CaMgO₆Sn₂ (space group Pmn2₁)
functional: MACE-MPA-0 (machine-learned potential)
formation energy per atom: -2.27 eV per atom

cubic perovskite calcium manganite
functional: DFT (r2SCAN)
remark: not the ground state
atomic volume: 10.4 Å3/atom

AlGaIn₂Se₄ (space group P1), +1.6% (010) biaxial strain
functional: DFT (r2SCAN)
effective mass of electrons: 0.19 m0

HgMg₃SSe₃ (space group Pm)
functional: DFT (r2SCAN)
direction-averaged hole mass m_h (harmonic mean): 0.484 m0
median of the optical transition energies: 6.241 eV

Ag₂Pd₅S (space group I4mm)
functional: vdW-DF-C09
near-Fermi-level density of states (DOS, window half-width ≈ 0.2 eV): 0.426 states/eV per atom

L12 Pt₃Zr
functional: DFT-PBEsol
near-Fermi-level density of states (DOS, window half-width ≈ 0.2 eV): 0.162 states/eV per atom

Al₂Ga₂PSb₃ (space group P1), ordered P1 structure with 42% unlike-atom pairs
functional: rSCAN
remark: doubtful: it includes the strain energy of another functional's geometry
energy relative to the ordered C2 structure: 10.12 meV per atom

Al₄GaN₂P₃ (space group I-4m2)
functional: hybrid DFT (HSE06)
atomic volume: 15.7 Å3/atom

V3Co (space group Pm-3n), +3% uniaxial strain along [110], other dimensions held
functional: HSE03
remark: doubtful: the average over energy may be far from the value at the Fermi level itself, and can even change the other way
near-Fermi-level density of states (DOS, window half-width ≈ 0.2 eV): 0.418 states/eV per atom

O₆Ta₂Ti (space group C2/m), ordered C2/m structure with 67% unlike-atom pairs
functional: DFT (r2SCAN)
formation energy per atom: -3.07 eV per atom

BiMg₂O₆Y (space group R3)
functional: SevenNet-l3i5 (machine-learned potential)
bulk modulus K: 121 GPa

NiO₈PdSi₂ (space group Imm2)
functional: hybrid DFT (HSE06)
remark: doubtful
calculated lowest direct bandgap: 1.319 eV

Al₂NP (space group R3m), +1.6% (10-10) biaxial strain
functional: rSCAN
calculated band gap E_g: 0.00 eV

Fe₅Si (space group P4/mmm)
functional: DFT (r2SCAN)
near-Fermi-level density of states (DOS, window half-width ≈ 0.2 eV): 0.482 states/eV per atom
spin polarization near the Fermi level: -28.99 %
Hill shear modulus: 74.92 GPa
Hill-averaged Young's modulus: 196.6 GPa
elastic stiffness c11: 216.2 GPa
elastic stiffness c12: 161.2 GPa

half-Heusler PbPtZr
functional: DFT-PBEsol
low-frequency dielectric constant: 23.5

copper monotelluride (CuTe) (space group P4₂/mnm)
functional: DFT-PBEsol
atomic volume: 24.5 Å3/atom
experiment: CuTe (Pmmn): volume = 21.37 Å³/atom (diffraction)